Relaxed structures from a DFT study of interstitial Mo in BAs (F-43m)

They can include metastable forms and reference structures, such as a clean host or a free molecule. Learned potentials proposed many of the starting structures, and made any amorphous part.

A periodic cell (As64B64Mo, charge +1, net moment 1 μB), relaxed in r2SCAN with forces of up to 0.19 eV/Å left:
129
Lattice="-9.5689 0 9.5689 0 9.5689 9.5689 -9.5689 9.5689 0" pbc="T T T"
B -4.764 4.763 0.009
B -7.198 7.197 0.01
B -0.012 2.382 2.371
B -2.399 4.775 2.378
B -4.789 7.173 2.385
B -7.186 9.564 2.38
As -3.59 3.586 3.58
As -5.983 5.978 3.583
As -8.375 8.372 3.582
As -10.769 10.761 3.576
B -4.749 0.037 4.747
B -0.054 4.738 4.736
B -11.924 7.212 4.747
B -7.22 11.909 4.737
B -2.395 2.388 4.771
B -4.786 4.782 4.775
B -7.179 7.175 4.776
B -2.397 7.171 4.776
B -9.573 9.568 4.772
B -4.79 9.564 4.777
As -5.981 3.589 5.971
As -8.371 5.98 5.973
As -3.593 5.977 5.97
As -10.751 8.387 5.972
As -5.984 8.368 5.972
As -8.392 10.748 5.971
As -13.142 10.778 5.973
As -10.783 13.137 5.971
B -7.194 0.027 7.19
B -4.786 2.393 7.166
B -11.935 4.767 7.188
B -7.178 4.782 7.167
B -2.397 4.782 7.165
B -9.569 7.175 7.167
B -4.787 7.173 7.166
B -0.039 7.194 7.189
B -14.255 7.275 7.213
B -11.949 9.581 7.17
B -7.179 9.565 7.165
B -2.397 9.565 7.17
B -4.768 11.922 7.189
B -9.571 11.96 7.169
B -7.264 14.261 7.155
As -8.373 3.587 8.363
As -10.755 5.979 8.375
As -5.982 5.978 8.36
As -13.114 8.413 8.427
As -8.373 8.37 8.364
As -3.593 8.369 8.362
As -15.549 10.775 8.375
As -10.759 10.77 8.374
As -5.983 10.75 8.375
As -8.392 13.139 8.41
As -13.159 13.157 8.364
As -10.78 15.546 8.375
B -7.181 2.388 9.555
B -9.574 4.778 9.554
B -4.788 4.784 9.557
B -11.943 7.169 9.584
B -7.178 7.173 9.556
B -2.394 7.177 9.556
B -14.361 9.585 9.582
B -9.565 9.565 9.565
B -4.784 9.568 9.555
B -7.171 11.949 9.576
B -11.964 11.965 9.565
B -9.581 14.361 9.575
As -10.771 3.585 10.748
As -8.391 5.975 10.737
As -5.981 8.385 10.738
As -3.59 10.764 10.748
As -15.554 13.139 10.739
As -13.146 15.549 10.741
As -13.152 5.978 10.767
As -15.552 8.38 10.768
As -10.756 8.373 10.772
As -17.944 10.761 10.751
As -13.156 10.772 10.769
As -8.372 10.76 10.767
As -5.98 13.15 10.766
As -10.768 13.158 10.765
As -8.381 15.55 10.767
As -10.767 17.939 10.751
B -7.219 4.742 11.895
B -4.756 7.208 11.9
B -2.391 9.572 11.942
B -4.779 11.962 11.949
B -9.567 7.165 11.957
B -11.963 9.567 11.961
B -7.168 9.568 11.954
B -14.364 11.961 11.956
B -9.569 11.961 11.959
B -11.96 14.361 11.953
B -7.176 14.354 11.953
B -9.569 16.751 11.951
As -15.556 15.539 12.941
As -10.784 5.973 13.134
As -8.384 8.388 13.15
As -15.556 10.747 13.135
As -5.978 10.776 13.139
As -17.956 13.14 13.132
As -13.143 13.146 13.147
As -10.754 15.552 13.14
As -13.151 17.946 13.134
As -13.162 8.368 13.151
As -10.765 10.765 13.155
As -8.372 13.158 13.152
B -7.217 7.155 14.27
B -7.175 11.961 14.346
B -14.365 14.322 14.265
B -9.568 14.355 14.347
B -9.576 9.573 14.359
B -11.958 11.955 14.357
As -10.78 8.378 15.543
As -13.152 10.751 15.542
As -8.379 10.774 15.543
As -10.757 13.15 15.543
Mo -15.547 15.55 15.505
As -15.604 12.979 15.559
As -18.124 15.495 15.556
As -13.008 15.616 15.581
As -15.478 18.095 15.588
B -9.569 11.962 16.74
As -10.767 10.762 17.928
As -13.158 13.151 17.926
As -17.948 17.941 17.929
As -15.527 15.571 18.049
B -9.573 9.568 19.126
B -11.963 11.958 19.123

A periodic cell (As27B27Mo, charge +2), relaxed in HSE06 with forces of up to 0.11 eV/Å left:
55
Lattice="-7.1767 0 7.1767 0 7.1767 7.1767 -7.1767 7.1767 0" pbc="T T T"
B -2.385 2.387 0.017
B -4.812 4.809 0.016
B -2.368 0.031 2.383
B -4.79 2.409 2.413
B -0.05 2.357 2.368
B -7.164 4.832 2.381
B -2.408 4.79 2.41
B -4.84 7.151 2.366
As -3.6 3.6 3.603
As -5.997 5.996 3.608
As -8.381 8.378 3.608
B -4.807 0.026 4.812
B -7.172 2.391 4.815
B -2.406 2.405 4.8
B -4.794 4.794 4.8
B -0.036 4.806 4.814
B -9.453 4.915 4.833
B -7.178 7.199 4.805
B -2.392 7.163 4.812
B -4.91 9.464 4.758
As -5.995 3.602 5.989
As -3.601 5.993 5.99
As -10.775 8.382 5.987
As -8.385 10.774 5.992
As -8.325 6.05 6.098
As -6.011 8.371 6.083
B -4.834 2.365 7.146
B -7.165 4.778 7.224
B -2.381 4.821 7.155
B -9.598 7.213 7.223
B -4.773 7.173 7.22
B -0.017 7.18 7.172
B -7.206 9.604 7.223
As -10.79 10.768 8.181
As -8.389 3.597 8.387
As -10.778 5.986 8.387
As -5.985 5.998 8.414
As -13.183 8.369 8.36
As -8.385 8.389 8.415
As -3.595 8.39 8.394
As -5.985 10.78 8.393
As -8.381 13.17 8.369
B -4.826 4.713 9.504
B -9.64 9.58 9.51
B -7.189 7.19 9.612
As -8.39 5.986 10.778
As -10.865 8.213 10.808
As -5.986 8.39 10.779
As -13.339 10.701 10.796
Mo -10.766 10.787 10.752
As -8.232 10.88 10.843
As -10.663 13.317 10.852
As -13.168 13.162 13.15
As -8.388 8.382 13.151
As -10.736 10.813 13.272

A periodic cell (As27B27Mo, charge +1, net moment 1 μB), relaxed in HSE06 with forces of up to 0.13 eV/Å left:
55
Lattice="-7.1767 0 7.1767 0 7.1767 7.1767 -7.1767 7.1767 0" pbc="T T T"
B -2.387 2.388 0.026
B -4.812 4.81 0.025
B -2.372 0.03 2.392
B -4.792 2.408 2.414
B -0.047 2.361 2.377
B -7.168 4.828 2.391
B -2.408 4.791 2.411
B -4.835 7.153 2.376
As -3.6 3.6 3.605
As -5.998 5.997 3.603
As -8.38 8.376 3.604
B -4.805 0.025 4.814
B -7.174 2.395 4.815
B -2.405 2.402 4.801
B -4.796 4.795 4.801
B -0.034 4.805 4.814
B -7.175 7.2 4.811
B -2.393 7.165 4.814
B -4.884 9.489 4.789
B -9.478 4.895 4.862
As -5.997 3.6 5.991
As -3.6 5.994 5.992
As -10.776 8.379 5.99
As -8.383 10.775 5.992
As -8.333 6.039 6.066
As -6.006 8.375 6.053
B -4.828 2.37 7.151
B -7.17 4.786 7.221
B -2.382 4.818 7.158
B -9.59 7.205 7.219
B -4.778 7.181 7.215
B -0.017 7.182 7.177
B -7.198 9.598 7.217
As -10.786 10.768 8.195
As -8.387 3.594 8.385
As -10.781 5.988 8.385
As -5.987 5.999 8.403
As -13.18 8.372 8.366
As -8.381 8.388 8.404
As -3.593 8.387 8.392
As -5.989 10.783 8.391
As -8.384 13.169 8.374
B -4.833 4.749 9.514
B -9.608 9.563 9.521
B -7.187 7.19 9.61
Mo -10.783 10.774 10.726
As -8.388 5.988 10.78
As -10.841 8.223 10.791
As -5.987 8.388 10.782
As -13.331 10.718 10.782
As -8.252 10.853 10.822
As -10.691 13.3 10.833
As -8.39 8.385 13.155
As -13.167 13.162 13.154
As -10.741 10.811 13.276

A periodic cell (As27B27Mo), relaxed in HSE06 with forces of up to 0.14 eV/Å left:
55
Lattice="-7.1767 0 7.1767 0 7.1767 7.1767 -7.1767 7.1767 0" pbc="T T T"
B -2.393 2.389 0.031
B -4.814 4.807 0.031
B -2.38 0.027 2.402
B -4.796 2.404 2.417
B -0.051 2.373 2.369
B -7.174 4.818 2.401
B -2.408 4.791 2.407
B -4.827 7.147 2.367
As -3.6 3.6 3.603
As -5.995 5.997 3.597
As -8.378 8.38 3.598
B -4.81 0.033 4.825
B -7.168 2.39 4.824
B -2.403 2.404 4.802
B -4.795 4.796 4.802
B -0.031 4.797 4.812
B -7.159 7.214 4.806
B -2.402 7.168 4.812
B -4.899 9.479 4.759
B -9.522 4.864 4.893
As -5.991 3.598 5.996
As -8.333 6.037 6.011
As -3.597 5.994 5.996
As -10.776 8.384 5.996
As -5.992 8.386 6.038
As -8.382 10.778 5.996
B -4.811 2.387 7.171
B -7.18 4.791 7.203
B -2.383 4.815 7.167
B -9.581 7.192 7.201
B -4.786 7.18 7.215
B -0.018 7.183 7.182
B -7.197 9.59 7.216
As -10.771 10.778 8.24
As -8.39 3.591 8.374
As -10.785 5.985 8.374
As -5.994 5.988 8.398
As -13.175 8.378 8.367
As -8.387 8.381 8.398
As -3.594 8.383 8.39
As -5.994 10.782 8.39
As -8.385 13.168 8.382
B -4.791 4.828 9.549
B -7.189 7.185 9.605
B -9.55 9.578 9.55
As -8.389 5.987 10.781
As -10.837 8.224 10.768
As -5.992 8.384 10.789
As -13.327 10.718 10.769
Mo -10.811 10.746 10.76
As -8.255 10.791 10.786
As -10.757 13.298 10.793
As -8.395 8.386 13.159
As -13.169 13.159 13.16
As -10.702 10.856 13.299

A periodic cell (As27B27Mo, charge -1, net moment 1 μB), relaxed in HSE06 with forces of up to 0.19 eV/Å left:
55
Lattice="-7.1767 0 7.1767 0 7.1767 7.1767 -7.1767 7.1767 0" pbc="T T T"
B -2.407 2.393 0.025
B -4.814 4.796 0.027
B -2.381 0.036 2.407
B -4.8 2.402 2.418
B -0.047 2.384 2.373
B -7.176 4.818 2.409
B -2.413 4.79 2.405
B -4.821 7.153 2.37
As -3.603 3.598 3.606
As -5.994 6.004 3.601
As -8.372 8.386 3.6
B -4.803 0.03 4.821
B -7.173 2.394 4.823
B -2.401 2.404 4.803
B -4.798 4.799 4.805
B -0.029 4.792 4.806
B -7.164 7.215 4.81
B -2.41 7.171 4.801
B -4.916 9.454 4.777
B -9.503 4.869 4.9
As -5.994 3.601 6.001
As -8.336 6.032 6.001
As -3.6 5.993 5.995
As -10.773 8.382 6
As -5.987 8.378 6.04
As -8.38 10.777 5.998
B -4.802 2.395 7.178
B -7.189 4.795 7.207
B -2.383 4.814 7.169
B -9.577 7.184 7.205
B -4.792 7.17 7.219
B -0.018 7.186 7.178
B -7.198 9.576 7.211
As -10.763 10.782 8.257
As -8.397 3.591 8.369
As -10.788 5.983 8.369
As -5.993 5.979 8.401
As -13.174 8.382 8.369
As -8.389 8.38 8.395
As -3.6 8.38 8.388
As -6.001 10.778 8.389
As -8.385 13.172 8.384
B -4.756 4.869 9.537
B -7.19 7.184 9.597
B -9.521 9.571 9.552
As -8.391 5.985 10.778
As -10.828 8.246 10.75
As -5.995 8.382 10.789
As -13.311 10.705 10.784
Mo -10.823 10.751 10.781
As -8.268 10.781 10.778
As -10.76 13.293 10.781
As -8.403 8.389 13.155
As -13.167 13.155 13.156
As -10.707 10.857 13.28

A periodic cell (As27B27Mo, charge +4, net moment 2 μB), relaxed in HSE06:
55
Lattice="-7.1767 0 7.1767 0 7.1767 7.1767 -7.1767 7.1767 0" pbc="T T T"
B -2.362 2.36 0.022
B -4.815 4.813 0.022
B -7.177 7.175 0.016
B -2.362 0.028 2.364
B -4.781 2.394 2.398
B -0.03 2.361 2.362
B -7.146 4.812 2.362
B -2.395 4.778 2.398
B -4.814 7.145 2.364
As -3.588 3.587 3.586
As -5.973 5.97 3.594
As -8.38 8.38 3.594
B -7.176 7.175 4.744
B -4.82 0.027 4.823
B -7.15 2.356 4.822
B -2.399 2.399 4.782
B -9.498 4.846 4.786
B -4.777 4.774 4.782
B -0.027 4.817 4.822
B -2.357 7.146 4.823
B -4.855 9.503 4.786
As -5.974 3.59 5.974
As -8.336 6.016 6.039
As -3.593 5.971 5.974
As -6.017 8.334 6.038
As -10.761 8.379 5.974
As -8.379 10.76 5.974
B -4.816 2.36 7.151
B -7.17 4.753 7.179
B -2.361 4.813 7.151
B -9.597 7.183 7.18
B -4.756 7.167 7.18
B -7.183 9.597 7.179
As -10.765 10.763 8.196
As -8.378 3.594 8.381
As -10.757 5.972 8.382
As -6.003 6.003 8.356
As -8.35 8.347 8.356
As -13.16 8.368 8.372
As -3.596 8.378 8.382
As -5.975 10.755 8.381
As -8.37 13.158 8.372
B -4.805 4.794 9.499
B -9.549 9.555 9.499
B -7.177 7.175 9.592
As -8.377 5.973 10.762
As -10.785 8.194 10.788
As -5.976 8.377 10.762
As -13.331 10.745 10.785
Mo -10.765 10.763 10.786
As -8.199 10.782 10.785
As -10.744 13.333 10.789
As -8.363 8.361 13.167
As -13.167 13.166 13.167
As -10.765 10.764 13.337

A periodic cell (As27B27Mo, charge -2, net moment 2 μB), relaxed in HSE06 with forces of up to 0.15 eV/Å left:
55
Lattice="-7.1767 0 7.1767 0 7.1767 7.1767 -7.1767 7.1767 0" pbc="T T T"
B -2.385 2.385 0.02
B -4.79 4.787 0.019
B -7.177 7.175 0.001
B -2.378 0.017 2.389
B -4.785 2.389 2.397
B -0.013 2.38 2.392
B -7.165 4.793 2.391
B -2.391 4.784 2.398
B -4.799 7.155 2.389
As -3.588 3.587 3.589
As -5.989 5.984 3.587
As -8.365 8.365 3.588
B -4.788 0.012 4.795
B -7.169 2.39 4.794
B -4.787 4.786 4.792
B -7.177 7.175 4.796
B -2.388 7.16 4.794
B -9.567 9.564 4.792
B -7.184 11.96 4.795
B -9.52 4.85 4.894
B -4.826 9.498 4.896
As -5.988 3.586 5.984
As -8.363 5.987 5.984
As -3.588 5.986 5.984
As -10.765 8.365 5.984
As -5.99 8.365 5.982
As -8.365 10.764 5.984
B -4.793 2.383 7.163
B -7.176 4.791 7.189
B -2.385 4.789 7.163
B -9.557 7.174 7.187
B -4.796 7.176 7.186
B -7.176 9.559 7.19
As -10.765 10.761 8.258
As -8.365 3.584 8.365
As -10.768 5.984 8.363
As -5.98 5.975 8.367
As -13.153 8.375 8.371
As -8.372 8.374 8.368
As -3.585 8.366 8.363
As -5.988 10.767 8.365
As -8.378 13.151 8.37
B -4.825 4.843 9.526
B -9.536 9.504 9.522
B -7.176 7.175 9.564
As -10.773 8.259 10.746
As -13.259 10.757 10.748
As -10.757 13.266 10.748
As -8.368 5.98 10.769
As -5.985 8.37 10.769
Mo -10.764 10.764 10.761
As -8.272 10.773 10.751
As -8.382 8.38 13.146
As -13.148 13.146 13.146
As -10.764 10.762 13.268

A periodic cell (As27B27Mo, charge +3, net moment 1 μB), relaxed in HSE06 with forces of up to 0.16 eV/Å left:
55
Lattice="-7.1767 0 7.1767 0 7.1767 7.1767 -7.1767 7.1767 0" pbc="T T T"
B -0.012 0.01 0.016
B -2.382 2.382 0.027
B -4.819 4.816 0.027
B -2.375 0.036 2.377
B -4.793 2.407 2.413
B -0.041 2.372 2.376
B -7.161 4.825 2.377
B -2.408 4.791 2.413
B -4.826 7.161 2.377
As -3.6 3.599 3.601
As -5.99 5.987 3.605
As -8.388 8.386 3.605
B -4.82 0.033 4.828
B -7.165 2.379 4.829
B -2.409 2.408 4.797
B -4.792 4.79 4.797
B -0.036 4.818 4.829
B -9.487 4.881 4.795
B -7.188 7.187 4.775
B -2.38 7.164 4.828
B -4.889 9.495 4.793
As -5.99 3.602 5.989
As -3.603 5.987 5.988
As -10.775 8.387 5.987
As -8.388 10.773 5.989
As -8.344 6.033 6.068
As -6.032 8.343 6.066
B -4.83 2.37 7.153
B -7.175 4.771 7.207
B -2.372 4.827 7.154
B -9.605 7.202 7.206
B -4.772 7.173 7.206
B -7.202 9.604 7.206
As -10.778 10.775 8.179
As -8.39 3.604 8.391
As -10.772 5.984 8.391
As -6.003 6.006 8.395
As -13.174 8.379 8.376
As -8.375 8.369 8.395
As -3.605 8.39 8.392
As -5.987 10.771 8.391
As -8.38 13.172 8.376
B -4.783 4.765 9.497
B -9.595 9.609 9.497
B -7.189 7.187 9.61
As -8.389 5.985 10.777
As -10.834 8.216 10.824
As -5.988 8.389 10.778
As -13.336 10.723 10.82
Mo -10.775 10.778 10.772
As -8.219 10.828 10.822
As -10.72 13.334 10.825
As -8.381 8.38 13.169
As -13.173 13.171 13.169
As -10.776 10.776 13.302

A periodic cell (As27B27Mo, charge +2, net moment 2 μB), relaxed in HSE06:
55
Lattice="-7.1767 0 7.1767 0 7.1767 7.1767 -7.1767 7.1767 0" pbc="T T T"
B -2.37 2.37 0.024
B -4.806 4.803 0.024
B -7.177 7.174 0.007
B -2.367 0.023 2.372
B -4.781 2.394 2.402
B -0.026 2.364 2.371
B -7.151 4.808 2.371
B -2.396 4.779 2.402
B -4.81 7.15 2.372
As -3.588 3.587 3.589
As -5.979 5.977 3.588
As -8.374 8.372 3.588
B -4.806 0.021 4.818
B -7.155 2.369 4.818
B -2.395 2.393 4.787
B -4.782 4.78 4.787
B -0.022 4.804 4.818
B -9.495 4.851 4.815
B -7.176 7.175 4.772
B -2.371 7.152 4.817
B -4.857 9.501 4.813
As -5.98 3.588 5.978
As -8.338 6.012 6.022
As -3.59 5.977 5.977
As -6.013 8.338 6.021
As -10.763 8.373 5.978
As -8.373 10.761 5.978
B -4.813 2.363 7.145
B -2.364 4.81 7.145
B -7.169 4.767 7.19
B -9.584 7.182 7.19
B -4.768 7.168 7.189
B -7.183 9.583 7.19
As -10.765 10.762 8.186
As -8.375 3.588 8.375
As -10.763 5.975 8.375
As -5.995 5.996 8.37
As -13.16 8.368 8.366
As -8.357 8.354 8.37
As -3.59 8.375 8.375
As -5.978 10.762 8.375
As -8.37 13.157 8.367
B -4.795 4.779 9.492
B -9.561 9.566 9.491
B -7.176 7.175 9.597
Mo -10.766 10.763 10.739
As -8.376 5.975 10.766
As -10.796 8.218 10.791
As -5.977 8.375 10.766
As -13.312 10.733 10.789
As -8.22 10.794 10.791
As -10.731 13.309 10.795
As -8.371 8.37 13.159
As -13.159 13.157 13.159
As -10.764 10.765 13.289

A periodic cell (As27B27Mo, charge +2), relaxed in HSE06 with forces of up to 0.15 eV/Å left:
55
Lattice="-7.1767 0 7.1767 0 7.1767 7.1767 -7.1767 7.1767 0" pbc="T T T"
B -2.374 2.374 0.003
B -4.803 4.798 0.003
B -2.351 0.025 2.361
B -0.03 2.348 2.361
B -4.779 2.396 2.398
B -7.147 4.824 2.362
B -2.397 4.777 2.398
B -4.826 7.147 2.36
As -3.588 3.587 3.589
As -5.985 5.984 3.594
As -8.368 8.366 3.594
B -4.795 0.016 4.796
B -7.158 2.379 4.798
B -2.394 2.393 4.785
B -4.782 4.78 4.785
B -0.019 4.794 4.798
B -9.445 4.902 4.788
B -7.176 7.176 4.789
B -2.382 7.156 4.796
B -4.907 9.448 4.782
As -5.983 3.59 5.976
As -3.591 5.981 5.975
As -10.762 8.369 5.975
As -8.37 10.76 5.976
As -8.331 6.018 6.088
As -6.019 8.335 6.086
B -4.818 2.357 7.133
B -2.36 4.816 7.134
B -7.154 4.762 7.213
B -9.589 7.197 7.211
B -4.764 7.153 7.211
B -7.199 9.588 7.213
As -10.766 10.762 8.156
As -13.167 8.362 8.349
As -8.364 13.163 8.35
As -8.377 3.584 8.378
As -10.768 5.973 8.378
As -5.976 5.979 8.405
As -8.377 8.372 8.405
As -3.585 8.376 8.379
As -5.975 10.766 8.379
B -4.766 4.74 9.495
B -9.594 9.603 9.495
B -7.176 7.175 9.6
Mo -10.764 10.764 10.738
As -8.379 5.972 10.766
As -10.87 8.213 10.815
As -5.974 8.378 10.766
As -13.316 10.668 10.809
As -8.215 10.86 10.812
As -10.658 13.312 10.819
As -8.375 8.373 13.136
As -13.155 13.153 13.136
As -10.762 10.766 13.262
B -7.177 7.174 14.333

A periodic cell (As27B27Mo, charge +2), relaxed in DD-RSH-CAM:
55
Lattice="-7.1767 0 7.1767 0 7.1767 7.1767 -7.1767 7.1767 0" pbc="T T T"
B -2.386 2.387 0.017
B -4.812 4.809 0.016
B -2.369 0.03 2.382
B -4.79 2.408 2.413
B -0.049 2.358 2.368
B -7.165 4.831 2.381
B -2.408 4.791 2.41
B -4.838 7.152 2.366
As -3.6 3.6 3.603
As -5.997 5.996 3.607
As -8.382 8.378 3.608
B -4.808 0.026 4.812
B -7.173 2.391 4.815
B -2.406 2.406 4.8
B -4.794 4.793 4.8
B -0.036 4.808 4.815
B -9.456 4.912 4.831
B -7.178 7.198 4.804
B -2.391 7.164 4.813
B -4.908 9.466 4.76
As -5.995 3.601 5.988
As -3.601 5.992 5.989
As -10.776 8.382 5.987
As -8.385 10.775 5.991
As -8.327 6.047 6.096
As -6.01 8.372 6.083
B -4.833 2.366 7.147
B -7.165 4.778 7.223
B -2.38 4.822 7.156
B -9.599 7.212 7.221
B -4.773 7.172 7.219
B -0.016 7.181 7.174
B -7.207 9.604 7.222
As -10.788 10.769 8.183
As -8.389 3.597 8.387
As -10.778 5.986 8.387
As -5.985 5.997 8.414
As -13.182 8.37 8.361
As -8.386 8.389 8.415
As -3.596 8.39 8.393
As -5.986 10.779 8.393
As -8.381 13.17 8.369
B -4.825 4.714 9.505
B -9.639 9.579 9.511
B -7.189 7.189 9.611
As -8.39 5.986 10.778
As -10.863 8.214 10.809
As -5.986 8.39 10.779
As -13.337 10.703 10.796
Mo -10.768 10.785 10.75
As -8.234 10.876 10.841
As -10.667 13.316 10.85
As -8.387 8.382 13.152
As -13.169 13.163 13.151
As -10.737 10.812 13.274

A periodic cell (As27B27Mo, charge +1, net moment 1 μB), relaxed in DD-RSH-CAM with forces of up to 0.15 eV/Å left:
55
Lattice="-7.1767 0 7.1767 0 7.1767 7.1767 -7.1767 7.1767 0" pbc="T T T"
B -2.387 2.387 0.026
B -4.813 4.81 0.026
B -2.373 0.029 2.392
B -4.792 2.408 2.414
B -0.046 2.362 2.377
B -7.168 4.827 2.391
B -2.408 4.791 2.412
B -4.834 7.154 2.376
As -3.6 3.6 3.604
As -5.998 5.997 3.603
As -8.381 8.376 3.603
B -4.806 0.025 4.814
B -7.174 2.394 4.815
B -2.405 2.403 4.801
B -4.796 4.795 4.801
B -0.033 4.806 4.815
B -7.176 7.2 4.811
B -2.392 7.165 4.814
B -4.882 9.491 4.791
B -9.48 4.892 4.861
As -5.997 3.6 5.99
As -3.6 5.994 5.991
As -10.777 8.379 5.99
As -8.383 10.776 5.992
As -8.334 6.037 6.065
As -6.006 8.376 6.052
B -4.827 2.371 7.152
B -7.17 4.785 7.22
B -2.382 4.819 7.158
B -9.591 7.204 7.218
B -4.778 7.18 7.214
B -0.017 7.182 7.179
B -7.199 9.598 7.217
As -10.785 10.769 8.197
As -8.387 3.594 8.385
As -10.781 5.988 8.385
As -5.987 5.998 8.403
As -13.179 8.373 8.366
As -8.382 8.388 8.403
As -3.594 8.387 8.391
As -5.989 10.783 8.391
As -8.384 13.169 8.374
B -4.832 4.751 9.514
B -9.608 9.563 9.522
B -7.187 7.189 9.609
Mo -10.784 10.774 10.726
As -8.388 5.988 10.779
As -10.839 8.225 10.792
As -5.988 8.388 10.781
As -13.328 10.721 10.783
As -8.253 10.85 10.82
As -10.693 13.299 10.831
As -8.39 8.385 13.155
As -13.167 13.162 13.155
As -10.742 10.811 13.277

A periodic cell (As27B27Mo), relaxed in DD-RSH-CAM with forces of up to 0.16 eV/Å left:
55
Lattice="-7.1767 0 7.1767 0 7.1767 7.1767 -7.1767 7.1767 0" pbc="T T T"
B -2.394 2.387 0.032
B -4.816 4.806 0.032
B -2.38 0.027 2.403
B -4.796 2.403 2.417
B -0.049 2.373 2.37
B -7.175 4.819 2.402
B -2.409 4.79 2.407
B -4.826 7.148 2.367
As -3.6 3.6 3.603
As -5.994 5.997 3.597
As -8.378 8.381 3.598
B -4.811 0.032 4.825
B -7.168 2.39 4.824
B -2.403 2.404 4.803
B -4.795 4.796 4.803
B -0.03 4.798 4.812
B -7.159 7.215 4.806
B -2.401 7.169 4.812
B -4.895 9.482 4.764
B -9.523 4.863 4.891
As -5.991 3.598 5.996
As -8.334 6.036 6.01
As -3.597 5.994 5.995
As -10.776 8.384 5.996
As -5.992 8.387 6.038
As -8.382 10.779 5.995
B -4.811 2.387 7.171
B -7.181 4.791 7.203
B -2.383 4.816 7.167
B -9.582 7.191 7.2
B -4.786 7.179 7.215
B -0.018 7.183 7.184
B -7.198 9.59 7.216
As -10.77 10.778 8.241
As -8.39 3.591 8.374
As -10.785 5.984 8.373
As -5.994 5.987 8.397
As -13.175 8.379 8.368
As -8.388 8.381 8.397
As -3.594 8.382 8.391
As -5.995 10.781 8.391
As -8.385 13.168 8.381
B -4.792 4.829 9.548
B -9.55 9.576 9.549
B -7.189 7.185 9.604
As -8.388 5.987 10.781
As -10.835 8.227 10.769
As -5.993 8.383 10.788
As -13.324 10.72 10.769
Mo -10.81 10.747 10.758
As -8.257 10.789 10.785
As -10.758 13.297 10.793
As -8.395 8.386 13.16
As -13.169 13.159 13.161
As -10.703 10.854 13.299

A periodic cell (As27B27Mo, charge -1, net moment 1 μB), relaxed in DD-RSH-CAM with forces of up to 0.18 eV/Å left:
55
Lattice="-7.1767 0 7.1767 0 7.1767 7.1767 -7.1767 7.1767 0" pbc="T T T"
B -2.408 2.391 0.025
B -4.816 4.795 0.028
B -2.381 0.037 2.406
B -4.8 2.402 2.419
B -0.046 2.385 2.373
B -7.176 4.818 2.409
B -2.414 4.789 2.405
B -4.82 7.153 2.37
As -3.604 3.597 3.605
As -5.993 6.005 3.601
As -8.372 8.387 3.6
B -4.805 0.031 4.822
B -7.173 2.393 4.824
B -2.401 2.404 4.803
B -4.797 4.799 4.805
B -0.029 4.794 4.807
B -7.164 7.215 4.809
B -2.408 7.17 4.803
B -4.91 9.458 4.781
B -9.505 4.868 4.898
As -5.993 3.601 6.001
As -8.337 6.031 5.999
As -3.6 5.993 5.995
As -10.773 8.383 6
As -5.985 8.379 6.038
As -8.379 10.777 5.997
B -4.802 2.395 7.179
B -7.191 4.795 7.207
B -2.383 4.814 7.169
B -9.578 7.183 7.204
B -4.792 7.17 7.218
B -0.018 7.186 7.18
B -7.199 9.575 7.21
As -10.763 10.782 8.258
As -8.398 3.591 8.367
As -10.788 5.982 8.368
As -5.993 5.978 8.4
As -13.173 8.383 8.369
As -8.39 8.38 8.394
As -3.603 8.38 8.387
As -6.002 10.776 8.388
As -8.385 13.172 8.384
B -4.758 4.869 9.538
B -7.19 7.183 9.596
B -9.521 9.57 9.554
As -8.391 5.985 10.776
As -10.824 8.247 10.751
As -5.996 8.381 10.788
As -13.309 10.708 10.784
Mo -10.821 10.753 10.78
As -8.268 10.78 10.779
As -10.761 13.294 10.781
As -8.403 8.389 13.156
As -13.167 13.156 13.157
As -10.71 10.854 13.28

A periodic cell (As27B27Mo, charge +4, net moment 2 μB), relaxed in DD-RSH-CAM:
55
Lattice="-7.1767 0 7.1767 0 7.1767 7.1767 -7.1767 7.1767 0" pbc="T T T"
B -2.362 2.361 0.021
B -4.814 4.813 0.021
B -7.177 7.175 0.018
B -2.364 0.027 2.364
B -4.782 2.394 2.398
B -0.029 2.362 2.362
B -7.147 4.811 2.363
B -2.395 4.779 2.398
B -4.813 7.146 2.364
As -3.588 3.587 3.586
As -5.973 5.969 3.594
As -8.38 8.38 3.594
B -7.176 7.175 4.743
B -4.82 0.026 4.823
B -7.151 2.356 4.822
B -2.4 2.399 4.782
B -9.5 4.845 4.787
B -4.777 4.774 4.782
B -0.026 4.817 4.822
B -2.356 7.147 4.824
B -4.853 9.505 4.786
As -5.974 3.59 5.974
As -8.337 6.015 6.037
As -3.592 5.97 5.975
As -6.016 8.335 6.037
As -10.761 8.38 5.975
As -8.379 10.76 5.974
B -4.816 2.361 7.152
B -7.17 4.753 7.178
B -2.361 4.812 7.152
B -9.597 7.183 7.179
B -4.756 7.167 7.179
B -7.183 9.596 7.178
As -10.765 10.763 8.198
As -8.378 3.595 8.38
As -10.757 5.972 8.382
As -6.003 6.004 8.356
As -8.35 8.346 8.356
As -13.16 8.368 8.373
As -3.596 8.378 8.382
As -5.975 10.755 8.38
As -8.37 13.158 8.373
B -4.806 4.795 9.498
B -9.548 9.554 9.498
B -7.177 7.175 9.592
As -8.377 5.973 10.763
As -10.783 8.196 10.788
As -5.976 8.377 10.763
As -13.328 10.747 10.784
Mo -10.765 10.763 10.785
As -8.202 10.78 10.784
As -10.746 13.33 10.788
As -8.363 8.361 13.168
As -13.167 13.166 13.168
As -10.765 10.764 13.337
